{"formula": "AuBaP", "sg": "P63/mmc", "xc": "DFT-HSE06", "theoretical E_gap [eV]": 0.00}
{"formula": "zinc-blende ZnS", "sg": "F-43m", "case": "+1.6% biaxial strain in the (001) plane, other dimensions held", "xc": "rev-vdW-DF2", "theoretical E_gap [eV]": 1.81, "measured": "unstrained ZnS (β, F-43m): band gap = 3.6 eV (0 K)"}
{"formula": "AgAl", "sg": "P213", "xc": "LDA (VWN)", "theoretical E_gap [eV]": 0.00}
{"formula": "Zn2Pb", "sg": "Fm-3m", "xc": "DFT-PBEsol", "theoretical E_gap [eV]": 0.00}
{"formula": "ZnO (zinc oxide)", "sg": "F-43m", "case": "(001) biaxial strain, ε = +2.25%", "xc": "DFT-HSE06", "theoretical E_gap [eV]": 2.29, "measured": "unstrained ZnO (zinc blende, F-43m): band gap = 3.27 eV"}
{"formula": "BiNiSc", "sg": "F-43m", "case": "at the lattice parameters of YNiBi", "xc": "DFT-HSE06", "theoretical E_gap [eV]": 0.25}
{"formula": "B11 TiAg", "sg": "P4/nmm", "xc": "DFT-PBEsol", "theoretical E_gap [eV]": 0.00}
{"formula": "MgHgS2", "sg": "P3m1", "xc": "PBE+D4", "theoretical E_gap [eV]": 0.84}
{"formula": "hafnium nickel tin half-Heusler", "case": "(001) biaxial strain, ε = +3.6%", "xc": "GW (G₀W₀@PBE)", "theoretical E_gap [eV]": 0.69, "measured": "HfNiSn (F-43m): band gap = 0.49 eV (roughly, above 200 K, from the activation of conduction, on a single crystal)"}
{"formula": "Ag (silver)", "sg": "Im-3m", "xc": "DFT-PBE", "theoretical E_gap [eV]": 0.00, "measured": "Ag (Fm-3m): band gap = 0 eV (a metal, no gap)"}
{"formula": "B2 LaMg", "sg": "Pm-3m", "xc": "AM05+SOC", "theoretical E_gap [eV]": 0.00, "measured": "band gap = 0 eV (a metal, no gap)"}
{"formula": "wurtzite silicon carbide", "case": "(0001) biaxial strain, ε = +1.6%", "xc": "GW (G₀W₀@PBEsol)", "theoretical E_gap [eV]": 3.25, "measured": "unstrained SiC (2H, P63mc): band gap = 3.3 eV (298 K, indirect, approximate)"}
{"formula": "MgNaAs", "sg": "P4/nmm", "case": "+2% biaxial strain in (001), no Poisson relaxation", "xc": "GW (G₀W₀@PBE)", "theoretical E_gap [eV]": 1.72}
{"formula": "LiZnP (lithium zinc phosphide)", "sg": "F-43m", "xc": "AM05", "theoretical E_gap [eV]": 1.22, "measured": "band gap = 2.04 eV (half-Heusler)"}
{"formula": "SnNaAs", "sg": "P63mc", "xc": "SCAN", "theoretical E_gap [eV]": 0.51, "measured": "band gap = 0.65 eV (powder, diffuse reflectance)"}
{"formula": "zinc-blende beryllium telluride", "case": "0.5 GPa", "xc": "DFT (LDA)", "theoretical E_gap [eV]": 1.72, "measured": "BeTe (F-43m) at ambient pressure: band gap = 2.8 eV (indirect)"}